Crystal; Symmetry; Case; Functional; Remark; Result; measured
LaPtSbO6; P312; -; DFT-PBEsol; -; K_0 147 GPa; -
RuNi4; I4/m; neutral C interstitial, 30-atom cell; DFT-HSE06; doubtful: the average over energy may be far from the value at the Fermi level itself, and can even change the other way; N(E) within ~0.4 eV of E_F 0.696 states/eV per atom; -
tetragonal CrPt6In; P4/mmm; neutral chromium on the platinum site (next to 4 Cr and 8 Pt), simulation box of 32 atoms; DFT-HSE06; -; "N(E) within ~0.4 eV of E_F 0.476 states/eV per atom; degree of spin polarisation around E_F 36.77 %; net magnetic moment of the simulation cell (spin only) 14.49 μ_B; largest on-site spin moment 3.187 μ_B"; -
cubic double perovskite Ba2ZnReO6; -; -; r2SCAN+rVV10; -; largest on-site spin moment 0.557 μ_B; -
tetragonal CuInTe2; I-42d; indium-site lead, on 1 of 8 sublattice sites; optB88-vdW; doubtful: it includes the strain energy of another functional's geometry; substitution energy 0.7 eV; -
tetragonal Zn4Cd3InGa4; I4mm; -; r2SCAN+D3(BJ)-ATM; -; enthalpy of formation 0.1 eV/atom; -
rhombohedral Ti2Fe3Sb2; R3m; (11-20) surface, d_slab = 6.3 Å; DFT-r2SCAN; -; specific surface energy 2.0 J/m²; -
hexagonal IrCo5; P-62m; (10-10) surface, d_slab = 7.5 Å; DFT-r2SCAN; -; specific surface energy 2.3 J/m²; -
rhombohedral MgCN2; R-3m; -; evGW0@r2SCAN; -; calculated E_gap 6.7 eV; -
tetragonal Ti2NbPd; P4/mmm; (110) surface, d_slab = 6.7 Å; DFT-HSE06; -; calculated E_gap 0.0 eV; -
tetragonal RbMgSb; P4/nmm; -; DFT (LDA); -; minimum optical phonon frequency ω_min at the Γ point (imaginary modes negative) 63.98 cm⁻¹; -
tetragonal RbMnSe2; I-4m2; neutral rubidium vacancy, simulation box of 36 atoms; DFT-r2SCAN; -; "N(E) within ~0.4 eV of E_F 0.483 states/eV per atom; degree of spin polarisation around E_F 97.97 %; net magnetic moment of the simulation cell (spin only) 35 μ_B; largest on-site spin moment 4.063 μ_B"; -
TiCoSn; Pnma; (010) surface, 8.1 Å film; HISS; doubtful: it includes the strain energy of another functional's geometry; specific surface energy 1.9 J/m²; -
ordered Rb0.2K0.8F; -; (110) thin film, slab thickness ca. 11 Å, Miller indices {321} in the underlying cubic lattice, Tl substitution at the outermost K positions; DFT-r2SCAN; -; electron affinity χ 1.1 eV; -
ScSbSeTe2; -; 2D form; DFT-r2SCAN; -; "length of lattice vector a 4.070 Å; cell length b 7.438 Å; vertical distance between the top and bottom atoms 6.916 Å"; -
orthorhombic CuBSe2; Pna2_1; (010) surface, d_slab = 11.0 Å; DFT-r2SCAN; -; valence band maximum below the vacuum level 5.1 eV; -
rocksalt MgSe; Fm-3m; magnesium-site cobalt, on 1 of 27 sublattice sites; PBEsol+SOC; -; "net magnetic moment of the simulation cell (spin only) 2.993 μ_B; largest on-site spin moment 2.281 μ_B; maximum magnitude of the site-projected orbital moment 0.601 μ_B"; -
hexagonal La2AuZnSi2; P-6m2; (11-20) surface, d_slab = 6.4 Å; DFT-HSE06; doubtful: it includes the strain energy of another functional's geometry; specific surface energy 1.3 J/m²; -
trigonal RbGaPH; P3m1; (11-20) surface, d_slab = 3.9 Å; DFT-HSE06; -; specific surface energy 0.4 J/m²; -
cubic Fr2TlAlF6; Fm-3m; -; HISS; -; calculated E_gap 7.2 eV; -
rhombohedral KNbO3; -; -; DFT-r2SCAN; -; "calculated maximum bandgap in the neighbourhood of the Fermi energy 2.708 eV; calculated HOMO-LUMO gap 2.708 eV"; -
Zn4SeTe3; Pmm2; -; DFT-HSE06; -; "calculated maximum bandgap in the neighbourhood of the Fermi energy 1.925 eV; calculated HOMO-LUMO gap 1.925 eV"; -
tetragonal TaW7; P-4m2; tantalum-site niobium, on 1 of 4 sublattice sites; DFT-r2SCAN; -; N(E) within ~0.4 eV of E_F 0.478 states/eV per atom; -
La2CoAg; P21/m; (010) surface, 4.5 Å film; DFT-PBEsol; -; specific surface energy 0.8 J/m²; -
MoRuIrO6; P3m1; -; MS-PBEl; -; "N(E) within ~0.4 eV of E_F 0.267 states/eV per atom; degree of spin polarisation around E_F -3.00 %; largest on-site spin moment 1.733 μ_B"; -
AgCuPS4; I-4; -; OFR2; -; N(E) within ~0.4 eV of E_F 0.569 states/eV per atom; -
tetragonal HfCoGe; P4/nmm; germanium-site silicon, on 1 of 8 sublattice sites; SCAN; -; N(E) within ~0.4 eV of E_F 0.583 states/eV per atom; -
cubic ordered Rb0.5K0.5CuH2; F-43m; -; DFT-HSE06; -; cell volume per atom 15 Å3/atom; -
rhombohedral Y2Sc2GaN5; R-3m; neutral yttrium vacancy, 30-atom host supercell, chemical potentials taken from the elemental phases; r2SCAN+rVV10; -; ΔE_f 9.3 eV; -
trigonal La3Pd2CuIn3; P31m; neutral indium vacancy, simulation box of 27 atoms; DFT-HSE06; -; N(E) within ~0.4 eV of E_F 0.483 states/eV per atom; -
cubic Laves phase TiCo2; -; titanium-site niobium, on 1 of 8 sublattice sites; DFT-PBEsol; -; N(E) within ~0.4 eV of E_F 1.408 states/eV per atom; -
CaZnOS; P63mc; (11-20) surface, 7.5 Å film; HSEsol; -; calculated E_gap 4.0 eV; bulk CaZnOS (P63mc): band gap = 4.27 eV (powder, diffuse reflectance)